First-principles data

PBEsol run on Mg2Sn4S5Se (Pmm2) finished: calculated bandgap = 0.0 eV
rVV10 run on Zr3Te2 (I4/mmm) finished: calculated bandgap = 0.0 eV
HSE06 run on CaGa2SiP4 (I-42m) finished: calculated bandgap = 1.4 eV
HSE06 run on Ti3MoGa2 (P4/mmm) finished: calculated bandgap = 0.0 eV
MS-PBEl run on ZrNbSn2Sb2 (P4mm) finished: calculated bandgap = 0.0 eV
r2SCAN run on SrCaGe (F-43m) finished: calculated bandgap = 0.7 eV
LDA run on SrLaAg2Pb2 (P-3m1) finished: calculated bandgap = 0.0 eV
HSE06 run on TlAlPAs (R3m) finished: calculated bandgap = 0.8 eV
HSE06 run on B2 cobalt monoaluminide, biaxially strained by +1% in the (111) plane finished: calculated bandgap = 0.0 eV [measured: unstrained CoAl (Pm-3m): band gap = 0 eV (metallic, no gap)]
MS2 run on MgPb4Se2Te3 (R3m) finished: calculated bandgap = 0.7 eV
HSE06 run on MgO (P42/mnm) finished: calculated bandgap = 5.0 eV [measured: MgO (Fm-3m): band gap = 7.8 eV]
LDA run on NbW3Ti2C3 (P3m1), on the lattice of NbW3Mo2C3 finished: calculated bandgap = 0.0 eV
r2SCAN+D4 run on LiLa2CuO2S2 (P-4m2), ε_biax = +1.6% in the (100) plane, all other strains zero finished: calculated bandgap = 2.3 eV
HSE06 run on MgCdSSe (P3m1), biaxially strained by +2% in the (0001) plane finished: calculated bandgap = 2.3 eV
HSE06 run on TiV4W (F-43m), biaxially strained by -2% in the (001) plane finished: calculated bandgap = 0.0 eV
r2SCAN run on ScInN2 (Cm) finished: calculated bandgap = 1.9 eV
HSE06 run on MgIn2Cl4 (C2/m) finished: calculated bandgap = 3.2 eV
PBEsol run on Pd3CuSn2 (P4/mmm) finished: calculated bandgap = 0.0 eV
HSE12s run on ZrTa2B (C2/m) finished: calculated bandgap = 0.0 eV
r2SCAN+D4 run on Ag6AsPS8 (Pm) finished: calculated bandgap = 1.2 eV
PBEsol run on Ti3Mo3SnGe (R3) finished: calculated bandgap = 0.0 eV
HSE06 run on CaZn2Ga2 (Fmmm) finished: calculated bandgap = 0.0 eV
r2SCAN run on Zr3Au (P4/mmm), keeping the Nb3Au lattice finished: calculated bandgap = 0.0 eV [measured: unstrained Zr3Au (Pm-3n): band gap = 0 eV (a metal, no gap)]
HSE06 run on Au2CuSn (R3m), biaxially strained by -0.5% in the (10-10) plane finished: calculated bandgap = 0.0 eV
HISS+SOC run on W4Si3Ge5 (Imm2) finished: calculated bandgap = 0.0 eV
HSE06 run on In3GaP2As2 (P3m1) finished: calculated bandgap = 0.7 eV
HSE06 run on LiMgPtAs (F-43m), keeping the LiMgPtSb lattice finished: calculated bandgap = 0.0 eV
RS-DDH run on RbNaMgSe2 (I-4m2), keeping the RbNaCdSe2 lattice finished: calculated bandgap = 3.5 eV
r2SCAN run on HgCd5S2Te4 (P3m1) finished: calculated bandgap = 0.4 eV
HSEsol run on In2AlN3 (P-3m1), biaxially strained by +2.4% in the (0001) plane finished: calculated bandgap = 1.8 eV
HSE06+D3(BJ) run on zirconium trisulphide (ZrS3) (P21/m), under uniaxial strain of +2.25% in the [100] direction finished: calculated bandgap = 1.9 eV [measured: unstrained ZrS3 (ZrSe3 type, P21/m): optical gap = 2.2 eV (optical absorption)]
DD-RSH-CAM run on discandium trisulfide (Sc2S3) (R-3), under 1 GPa finished: calculated bandgap = 2.8 eV [measured: Sc2S3 (Fddd) at ambient pressure: band gap = 2.8 eV]